Simulation summary

## Cu3NS4 (I-42m, #121)
DFT (LDA) results
remark: doubtful: it includes the strain energy of another functional's geometry
formation energy: 0.0 eV/atom

## gurimite (Ba3V2O8), (0001) in-plane biaxial strain of -2%
DFT-PBEsol results
volume: 15 Å³/atom
experiment: unstrained Ba3V2O8 (R-3m): volume 15.79 Å³/atom (diffraction)

## TiNi2In (P4/mmm, #123)
DFT (LDA) results
density of states within about 0.2 eV of the Fermi level: 0.575 states/eV per atom
mean Fermi velocity: 3.381 10⁵ m/s

## GaSF (Amm2, #38)
SevenNet-l3i5+D3(BJ) (machine-learned potential) results
remark: doubtful: it relaxed to a cell whose proportions differ from the given one's by over 8%
volume: 18 Å³/atom

## RhCo2Ni (Pmm2, #25)
rMS-RPBEl results
remark: doubtful: it includes the strain energy of another functional's geometry
formation energy: 0.0 eV/atom

## Nb5Se4 (I4/m, #87), uniaxially strained by +1.5% along [100]
DFT (r2SCAN) results
volume: 19 Å³/atom

## PbGe2S3 (P2_1/m, #11)
BLYP results
remark: doubtful: it includes the strain energy of another functional's geometry
formation energy: -0.2 eV/atom

## PtLi5 (C2/m), on the lattice of PtAu5
DFT (r2SCAN) results
mean distance to the nearest neighbour: 2.661 Å
mean distance from the Li site to its 12 nearest neighbours: 2.938 Å

## SrScNi2Ga2 (P-3m1, #164)
hybrid DFT (HSE06) results
density of states within about 0.2 eV of the Fermi level: 0.646 states/eV per atom

## TiS2 (R-3m, #166), 4 GPa
DFT (LDA) results
density of states within about 0.2 eV of the Fermi level: 0.246 states/eV per atom
mean Fermi velocity: 3.798 10⁵ m/s

## Hg8SeTe7 (Pmm2)
Stillinger-Weber (force field) results
lowest optical phonon at the zone centre (negative if imaginary): 35.97 cm⁻¹

## CsRbOsO4 (I-4, #82), I-4 chemical order, 78% hetero-pairs
DFT (LDA) results
remark: doubtful: it includes the strain energy of another functional's geometry
formation energy: -1.6 eV/atom

## Sc2SbS (Pmmn, #59)
PET-OMAD-S (machine-learned potential) results
volume: 21 Å³/atom

## C10H14MgN4O8 (P-1), at 1 GPa
r²SCAN+D3(BJ) results
volume: 9 Å³/atom
experiment: C10H14MgN4O8 (P-1) at ambient pressure: volume 9.69 Å³/atom (293 K, diffraction)

## Tl2CdSiS4 (I-42m, #121), at the lattice parameters of Tl2CdGeS4
DFT-PBEsol results
elastic Debye temperature: 165.5 K

## CHF3 (P6_3, #173), 3 GPa
rVV10 results
remark: doubtful
hole mass (harmonic mean over directions): 6.217 m_e

## In2BAl2P5 (I-4m2, #119)
DFT (r2SCAN) results
formation energy: -0.3 eV/atom

## MoPt (Pmma), +3% biaxial strain in the (001) plane
DFT (r2SCAN) results
lattice constant a: 4.610 Å
lattice constant b: 2.811 Å
lattice constant c: 4.854 Å
density: 15.37 g/cm³
mean distance to the nearest neighbour: 2.802 Å
shortest distance from Pt to its first shell of neighbours: 2.802 Å
experiment: MoPt (Pmma): a = 4.475, b = 2.729, c = 4.914 Å (on the paper's own axes); unstrained MoPt (phase not stated): density 15.7 g/cm³ (approximate)

## ScAl2BN4 (P2/m, #10), at the lattice parameters of GaAl2BN4
DFT-PBEsol results
calculated band gap: 1.5 eV

## C6H4F4Br2P2 (P-1), at 1.5 GPa
HSE06+D3 results
longest distance from C to its first shell of neighbours: 1.342 Å
change in volume: -12.69 %

## CaMgMo2N6 (P1, #1), (010) in-plane biaxial strain of -2%
vdW-DF results
remark: doubtful: the gap is so narrow that the bands may be inverted
hole mass (harmonic mean over directions): 1.061 m_e

## Al (P6/mmm, #191)
hybrid DFT (HSE06) results
volume: 19 Å³/atom
experiment: Al (Fm-3m): volume 16.41 Å³/atom (diffraction)

## PbCd2SeTe2 (P3m1, #156), 2 GPa
hybrid DFT (HSE06) results
calculated smallest direct gap: 1.210 eV

## AgGaSe2O8 (C2/m, #12), uniaxially strained by +3.6% along [001]
hybrid DFT (HSE06) results
calculated band gap: 3.4 eV